{"formula": "Sc3MnBC3", "sg": "Cm", "xc": "SevenNet-0 (machine-learned potential)", "mean atomic volume [Å³ per atom]": 11.7}
{"formula": "SnSiC2", "sg": "P3m1, #156", "xc": "DFT (PBEsol)", "mean atomic volume [Å³ per atom]": 13.1}
{"formula": "SnMoS4", "sg": "P-3m1, #164", "xc": "r2SCAN+rVV10", "remark": "doubtful: it includes the strain energy of another functional's geometry", "ΔEf [eV/atom]": -0.59}
{"formula": "Mg2HfTiO6", "sg": "P4/mmm, #123", "xc": "DFT (PBEsol)", "conduction-band effective mass [m_0]": 0.28}
{"formula": "Co5Pd3Si2Ge2", "sg": "Pmm2, #25", "xc": "DFT-LDA", "magnetization M [Bohr magnetons per atom]": 0.10}
{"formula": "rock-salt gallium arsenide", "sg": "Fm-3m, #225", "xc": "DFT (PBEsol)", "average DOS within approximately ±0.2 eV of the Fermi level [states/eV per atom]": 0.546, "⟨vF⟩ [10⁵ m/s]": 9.614}
{"formula": "GeSiO4", "sg": "I-4m2, #119", "xc": "rigid-ion Morse (force field)", "mean atomic volume [Å³ per atom]": 9.6}
{"formula": "TiAsCl", "sg": "P3m1, #156", "xc": "GW (G₀W₀@PBE)", "calculated band-gap energy [eV]": 0.81}
{"formula": "In2SbBi", "sg": "P21/m", "case": "+2.4% biaxial strain in the (001) plane", "xc": "DFT (PBEsol)", "calculated band-gap energy [eV]": 0.00}
{"formula": "HfMoO4", "sg": "P2_1, #4", "xc": "TPSS", "remark": "doubtful: it includes the strain energy of another functional's geometry", "ΔEf [eV/atom]": -2.60}
{"formula": "HgZnPI", "sg": "Pmm2, #25", "case": "ε_biax = +2% in the (001) plane", "xc": "DFT-LDA", "calculated band-gap energy [eV]": 1.06}
{"formula": "EuTiO3", "sg": "Pm-3m", "case": "+2.4% biaxial strain in the (110) plane", "xc": "PW91", "remark": "doubtful", "average DOS within approximately ±0.2 eV of the Fermi level [states/eV per atom]": 0.675, "DOS spin polarization near EF [%]": 71.72}
{"formula": "MnTe", "sg": "F-43m", "case": "at 3 GPa", "xc": "MACE-MPA-0 (machine-learned potential)", "mean atomic volume [Å³ per atom]": 30.3, "expt.": "MnTe (P63/mmc) at ambient pressure: volume 26.62 Å³/atom (diffraction)"}
{"formula": "BaSrO2", "sg": "R-3m, #166", "case": "-4.5% biaxial (0001) strain at constant perpendicular cell length", "xc": "MACE-MPA-0 (machine-learned potential)", "elastic strain energy [meV/atom]": 48.60, "average in-plane stress (tensile positive) [GPa]": -9.846}
{"formula": "YScAl2N4", "sg": "Pmm2, #25", "case": "-2.25% biaxial (100) strain at constant perpendicular cell length", "xc": "DFT (PBEsol)", "calculated Eg (direct) [eV]": 0.845}
{"formula": "magnesium oxide (MgO)", "sg": "P4_2/mnm, #136", "xc": "DFT (PBEsol)", "total energy per atom referenced to the wurtzite (B4) structure [meV/atom]": 26.42}